DFT results

delafossite LaCuO2 (R-3m), under biaxial strain of +1.5% in the (0001) plane | MACE-MPA-0 (machine-learned potential) | mean atomic volume: 18.8 Å³ per atom [experiment: unstrained LaCuO2 (R-3m): volume 18.10 Å³/atom (diffraction)]
monoclinic ordered Ge0.1875Si0.8125 (Cm), +1.6% biaxial strain parallel to (001), zero out-of-plane strain | Tersoff (force field) | E_strain: 7.049 meV per atom | average in-plane normal stress (+ tensile, − compressive): 3.319 GPa
InSe, sheet, +2% uniaxial strain along a shortest lattice vector | rSCAN | ionization potential: 5.65 eV
orthorhombic AgTa3O8 (Pmmn) | r²SCAN (remark: doubtful) | harmonic mean of the directional hole effective masses: 3.500 m₀
monoclinic InAl5P6 (Cm) | PBE+D3(BJ) (remark: doubtful) | electron effective mass m*: 0.35 m₀
trigonal CuCo (P3m1) | LDA | magnetic moment per atom: 0.80 Bohr magnetons per atom
WSSe, two-dimensional (2D) nanosheet, under an in-plane biaxial strain of -0.8% | PBEsol (remark: doubtful) | electron affinity (EA): 3.98 eV
L11 NiCu, under biaxial strain of +1% in the (0001) plane | PET-OMat-S (machine-learned potential) | mean atomic volume: 11.3 Å³ per atom
tetragonal Ta2PtCu (P4/mmm) | r2SCAN+SOC (remark: doubtful: it includes the strain energy of another functional's geometry) | E_form: -0.12 eV atom⁻¹
Be2ZnCdO4 (Pm), -1.5% uniaxial strain along [100] | MACE-MPA-0 (machine-learned potential) | mean atomic volume: 10.1 Å³ per atom
orthorhombic KLaPt2Sb2 (Pmm2) | PBE | mean atomic volume: 27.1 Å³ per atom
Mg2Ti3O8 (P63mc) | rigid-ion Morse (force field) | mean atomic volume: 11.2 Å³ per atom
AlB2N3 (Amm2) | LDA (remark: doubtful) | harmonic mean of the directional hole effective masses: 1.060 m₀
cubic potassium magnesium fluoride (Pm-3m), fixed KMnF3 cell | SevenNet-0 (machine-learned potential) | incompressibility: 34 GPa [experiment: unstrained KMgF3 (cubic perovskite, Pm-3m): bulk modulus 75.11 GPa (293 K, adiabatic, from single-crystal elastic constants, ultrasonic pulse)]
trigonal ordered WS1.5Se0.5 (P-3m1), 5% unlike-species pairs, P-3m1 ordering | PBE+D3(BJ) | ρ_calc: 8.345 g/cm^3 | mean distance to the closest neighbouring atom: 2.430 Å | a-axis length: 3.184 Å | cell parameter along the c axis: 24.61 Å
tetragonal Li2VSe2 (P-4m2), (001)-layered antiferromagnetic order | PBEsol | magnetic moment per atom: 0.00 Bohr magnetons per atom
monoclinic BaSrIn2O5 (Cc), uniaxial strain ∥ [100]: +1.5% | r²SCAN | electron effective mass m*: 0.29 m₀
rhombohedral ordered SnS0.5Se0.5 (R-3m) | PBEsol | E_form: -0.45 eV atom⁻¹
monoclinic Be3Zn3S4Se2 (Cm) | PBE | calculated direct gap Eg,dir: 2.855 eV
rhombohedral CuMnSeTe (R3m) | PBE (remark: not the ground state; doubtful: it includes the strain energy of another functional's geometry) | E_form: -0.10 eV atom⁻¹
monoclinic Al4PAsSb2 (Cm) | PBE+D3(BJ) | electron effective mass m*: 0.14 m₀
Heusler MnRu2Si (Fm-3m), +3% biaxial strain parallel to (001), zero out-of-plane strain | PBE | density of electronic states g(E) within roughly 0.2 eV on either side of the Fermi level: 0.610 states/eV per atom | average band velocity magnitude at EF: 2.868 10⁵ m/s | spin polarization ratio near the Fermi energy: 94.66 % | max. atomic spin moment ms: 2.924 Bohr magnetons
orthorhombic Fe2PtPdNi4 (Pmmm), under biaxial strain of +1% in the (001) plane | PBEsol | magnetic moment per atom: 1.17 Bohr magnetons per atom
hexagonal ordered MoS0.5Se1.5 (P-6m2) | HSE06@PBE | calculated energy gap: 0.99 eV